Calculated properties

ordered IrPdGe0.25Si1.75 (space group Pm); PW91 (remark: doubtful: it includes the strain energy of another functional's geometry); formation energy per atom -0.59 eV/atom
Mo3Mn3IrAu (space group Pm); DFT (PBE); average volume per atom 14.1 A^3/atom
W2S3Se, sheet, +1.5% uniaxial strain along a shortest lattice vector; r2SCAN meta-GGA; theoretical band gap 1.98 eV
NaNbO2 (space group R-3m); optB88-vdW (remark: doubtful: it includes the strain energy of another functional's geometry); ΔE (vs. P3m1 phase) -376.2 meV per atom
CdZnO2 (space group R3m); DFT (PBE) (remark: without LO-TO splitting); ω_max(Γ) 513 cm^-1
ordered BaZr0.5Ti0.5O3 (space group Pmm2), at 6 GPa; DFT (PBE); theoretical band gap 2.41 eV; vs lab value: BaZr0.5Ti0.5O3 (alloy, Pm-3m) at ambient pressure: band gap = 3.3 eV (diffuse reflectance)
Co2Ni2CuPd (space group P3m1), +2% uniaxial strain along [0001]; EAM (force field); average volume per atom 12.1 A^3/atom
α-MnS (space group Fm-3m); DFT (PBEsol) (remark: not the ground state); average volume per atom 15.3 A^3/atom; vs lab value: volume = 17.82 Å³/atom (diffraction)
Zn2HfSnO6 (space group R3); HSE06@PBE; theoretical min. direct gap 4.277 eV
W5Mo2 (space group C2/m), -0.8% biaxial strain in the (010) plane; DFT (PBE); lattice parameter along the a axis 9.460 Å; unit cell dimension b 4.526 Å; lattice constant c 5.235 Å; mass per unit volume 16.55 g/cm³; mean NN distance 2.729 Å; shortest Mo–X distance (X in the first shell) 2.727 Å
ordered Ga0.5Al0.5P (space group P3m1); DFT (PBEsol) (remark: without LO-TO splitting); ω_max(Γ) 438 cm^-1
Ga7P4As3 (space group Cm); DFT (PBE); electron effective mass m* 0.08 m0